crystal, space group, case, theory, remark, result, expt.
3R-GaSe, -, "+2.4% biaxial strain in the (0001) plane, other dimensions held", rev-vdW-DF2, doubtful: the gap is so narrow that the bands may be inverted, hole mass (harmonic mean over directions) 0.096 m_e, "GaSe (phase not stated): hole mass 0.5 m_e (density-of-states, approximate value, p-type, Hall constant)"
trigonal Bi5SbSe4Te5, P3m1, -, PBE+D3(BJ), -, hole mass (harmonic mean over directions) 0.126 m_e, -
tetragonal Na2Zn2CS, P4mm, -, LAK, -, hole mass (harmonic mean over directions) 0.902 m_e, -
monoclinic SnSiO4, P21/c, +2.4% biaxial strain in the (001) plane, DFT (r2SCAN), -, "hole mass (harmonic mean over directions) 1.508 m_e; energy relative to the unstrained cell 13.41 meV/atom; mean in-plane stress, positive in tension 9.126 GPa", -
monoclinic HfZrO4, Pc, -1% biaxial strain in the (100) plane, DFT (PBEsol), doubtful, hole mass (harmonic mean over directions) 2.529 m_e, -
monoclinic InSe, C2/m, -, WC, -, hole mass (harmonic mean over directions) 0.247 m_e, "InSe (3-layer polytype, R3m): hole mass 0.73 m_e (in the basal plane, photoluminescence of acceptor levels)"
B6P5N, Cm, +4.5% shear strain between [100] and [010], DFT (r2SCAN), -, hole mass (harmonic mean over directions) 0.303 m_e; energy relative to the unstrained cell 13.10 meV/atom; shear stress 8.790 GPa, -
cubic Lu2Si2O7, Fd-3m, -0.5% uniaxial strain along [110], DFT (r2SCAN), doubtful, hole mass (harmonic mean over directions) 1.347 m_e, -
monoclinic KNaTiO3, C2/c, -3% uniaxial strain along [010], DFT (PBE), -, hole mass (harmonic mean over directions) 2.410 m_e, -
calcite-type InBO3, -, -4.5% biaxial strain in the (10-10) plane, DFT (PBEsol), -, "hole mass (harmonic mean over directions) 1.320 m_e; energy relative to the unstrained cell 36.43 meV/atom; mean in-plane stress, positive in tension -12.32 GPa", -
CsRbGe2Cl6, P4/mmm, -, DFT (PBEsol), -, hole mass (harmonic mean over directions) 0.058 m_e, -
orthorhombic K2CuAs, Cmcm, -, r2SCAN+D3(BJ), -, hole mass (harmonic mean over directions) 1.773 m_e, -